Simulation summary

Al6As5N (space group P31m) / DFT-PBEsol / bulk modulus B$_{0}$ 84 GPa
SnAuZr$_{3}$Hf$_{3}$ (space group R3, #146) / optB88-vdW (remark: doubtful: it includes the strain energy of another functional's geometry) / ΔH$_{mix}$ relative to Zr$_{6}$AuSn (Pm$\bar{3}$) and Hf$_{6}$AuSn (Pm$\bar{3}$) 3.486 meV per atom
WC-type niobium nitride / SOGGA / V/N 10.6 Å³ per atom; vs measured: volume 10.44 Å³/atom (diffraction)
Be$_{2}$Si$_{2}$P$_{3}$Sb (space group C2, #5) / HSEsol / calculated band gap E$_{g}$ 1.30 eV
Pb$_{2}$MgS$_{2}$Se (space group I4/mmm, #139), under 8 GPa pressure / PBEsol+D3 / calculated band gap E$_{g}$ 0.66 eV
Al$_{3}$Ru$_{2}$Ti (space group P4/mmm, #123) / vdW-DF-cx / enthalpy of formation -0.55 eV per atom
PtV$_{4}$ (space group C2/m, #12) / DFT-r2SCAN / calculated band gap E$_{g}$ 0.00 eV
Ruddlesden-Popper ZrBa$_{2}$O$_{4}$ (space group I4/mmm, #139), -4.5% isotropic strain within the (001) plane / DFT-r2SCAN / static relative permittivity 29.8